DFT results

## LuCl2Br [C2/m]
optB88-vdW results
enthalpy of formation: -2.60 eV atom⁻¹

## TiMoGe [Pnma]
PBEsol results
enthalpy of formation: -0.53 eV atom⁻¹

## Ti3In [Pmmn]
r2SCAN results
enthalpy of formation: -0.19 eV atom⁻¹

## CeRu2P2 [I4/mmm]
SevenNet-l3i5 (machine-learned potential) results
enthalpy of formation: -1.04 eV atom⁻¹

## Ta2Ti3WMo10 [Pmmm]
MS1 results
remark: doubtful: it includes the strain energy of another functional's geometry
enthalpy of formation: -0.13 eV atom⁻¹

## HfVS2Se2 [Pm], two-dimensional crystal, 1 ML
HSE06+D3(BJ) results
remark: doubtful: it includes the strain energy of another functional's geometry
enthalpy of formation: -1.14 eV atom⁻¹

## Nb5TaGe4 [P4/m]
LAK results
remark: doubtful: it includes the strain energy of another functional's geometry
enthalpy of formation: -0.44 eV atom⁻¹

## Ga2Al2NP3 [P3m1]
SevenNet-l3i5+D3(BJ) (machine-learned potential) results
enthalpy of formation: -0.43 eV atom⁻¹

## WS2 [Pmn2_1]
rVV10 results
enthalpy of formation: -0.74 eV atom⁻¹
expt.: WS2 (P63/mmc): formation enthalpy = -259.4 kJ/mol (thermochemical tables)

## BaO [P6_3/mmc]
SevenNet-l3i5 (machine-learned potential) results
enthalpy of formation: -2.50 eV atom⁻¹
expt.: BaO (NaCl type, Fm-3m): formation enthalpy = -553.5 kJ/mol (298 K)

## Bi3TeSe3 [P2_1/m]
MACE-MPA-0 (machine-learned potential) results
remark: doubtful: it relaxed to a cell whose proportions differ from the given one's by over 8%
enthalpy of formation: -0.31 eV atom⁻¹

## V2AlC [R3m]
r2SCAN+D3(BJ)-ATM results
enthalpy of formation: -0.60 eV atom⁻¹
expt.: V2AlC (P63/mmc): formation enthalpy = -188.3 kJ/mol (298 K, from measured equilibrium temperature)